| Formula | Symmetry | System | Functional | Remark | Result | measured |
|---|---|---|---|---|---|---|
| MoNbS2Se2 | P-6m2 | - | GGA-PBEsol | - | computed VBM–CBM gap 0.00 eV | - |
| BAl4Sb3As2 | R3m | - | r²SCAN | - | softest optical mode frequency at q = 0 (negative if unstable) 41.35 cm^-1 | - |
| fergusonite NbLaO4 | - | -2.4% biaxial strain parallel to (001) | r²SCAN | - | ε_s 22.2 | unstrained NbLaO4 (C2/c): static permittivity 19.3 (powder, microwave dielectric measurement) |
| quaternary Heusler CoFeMnSi | - | - | HSE | doubtful | maximum atom-resolved spin moment 3.429 μ_B | ordered moment 2.22 μB (polycrystal, for Mn, 295 K, XMCD sum rules) |
| Ti-Mo-Pt compound TiMoPt6 | P4/mmm | - | PBEsol+SOC | - | N(E) within ~0.2 eV of E_F 0.963 states/eV per atom; maximum atom-resolved spin moment 1.013 μ_B; maximum absolute local orbital moment 0.034 μ_B | - |
| L12 PdNi3 | Pm-3m | - | LAK | - | atomic volume 12.6 Å³/atom | - |
| CaNiGeSi2 | I4mm | - | RPA@r2SCAN | - | formation energy -0.36 eV per atom | - |
| In4Sb3Bi | P-43m | +4.5% (001) biaxial strain, out-of-plane dimension fixed | GGA-PBEsol | - | computed VBM–CBM gap 0.00 eV | - |
| Sc-Ga compound ScGa2 | P2_1/m | - | r²SCAN | - | N(E) within ~0.4 eV of E_F 0.531 states/eV per atom; highest Γ-point phonon frequency of the simulation cell 275.0 cm^-1 | - |
| ordered Sn0.5Si0.5O2 | I-4 | - | rigid-ion Morse (force field) | doubtful | atomic volume 22.5 Å³/atom | - |
| PtB (platinum boride) | P6_3/mmc | - | HISS | - | computed VBM–CBM gap 0.00 eV | - |
| Cs2Li2PtO4 (cesium lithium platinum oxide) | C2/m | - | SevenNet-0 (machine-learned potential) | without LO-TO splitting | ω_max(Γ) 653 cm^-1 | - |
| MgY3N | Pmmm | - | HSE | - | formation energy -0.73 eV per atom | - |
| KLiMg2As2 (potassium lithium magnesium arsenide) | P4mm | - | r²SCAN | - | atomic volume 25.1 Å³/atom | - |
| CoPtGeSi | Pmn2_1 | - | optB86b-vdW | - | atomic volume 14.2 Å³/atom | - |
| Ga4AlBN2As4 | Cm | - | HSE | - | formation energy -0.11 eV per atom | - |
| Sc2C (scandium carbide) | R-3m | - | HSE | - | atomic volume 17.6 Å³/atom | - |
| Cr-Co compound CrCo2 | P6_3/mmc | - | SG4 | - | bulk modulus K 275 GPa | - |
| AlAgSeS | I2_12_12_1 | - | r²SCAN | - | mean nearest-neighbour (NN) distance of sulfur for a coordination number of 4 2.415 Å | - |
| AlB2-type ScB2 | - | +1.6% (0001) biaxial strain, out-of-plane dimension fixed | HSE | - | softest optical mode frequency at q = 0 (negative if unstable) 404.3 cm^-1 | - |
| LaNiCuZn | R3m | - | BEEF-vdW | - | formation energy -0.33 eV per atom | - |
| CdAlSbSe | R3m | -3% biaxial strain in the (0001) plane, other dimensions held | optB88-vdW | without LO-TO splitting | ω_max(Γ) 349 cm^-1 | - |
| Rh-Ir-Al compound RhIr4Al5 | P4/mmm | - | GGA-PBEsol | - | formation energy -0.96 eV per atom | - |
| MgSnCl6 | R-3 | - | GGA-PBEsol | - | softest optical mode frequency at q = 0 (negative if unstable) 84.83 cm^-1 | - |
| HfTa3C4 | Cmmm | - | r2SCAN-L | - | formation energy -0.82 eV per atom | - |
| MoW3S5Se3 | P3m1 | - | PBEsol+DMFT | - | computed VBM–CBM gap 0.60 eV | - |
| WTaSe3S | Pm | - | DFT-LDA | doubtful: it includes the strain energy of another functional's geometry | formation energy -0.80 eV per atom | - |
| Tl3Cd2Cl7 (thallium cadmium chloride) | I4/mmm | - | r2SCAN+rVV10 | - | atomic volume 28.4 Å³/atom | - |
| Ti2GaB3 (titanium gallium boride) | Imm2 | - | RPA@r2SCAN | doubtful: the cell and its end members may not have kept one structure | mixing energy relative to TiB2 and TiGa2 in the P6/mmm structure 325.5 meV per atom | - |
| Ni-Ag compound Ni5Ag | Cmmm | - | DFT-LDA | - | N(E) within ~0.2 eV of E_F 1.814 states/eV per atom; electron spin polarization in an energy window around E_F -77.27 %; maximum atom-resolved spin moment 0.549 μ_B | - |
| V-Ni compound V4Ni | Fmmm | - | PET-OMat-S (machine-learned potential) | - | atomic volume 12.9 Å³/atom | - |
| CsNaCdO2 (cesium sodium cadmium oxide) | C2/m | - | GGA-PBEsol | - | ε_s 13.0 | - |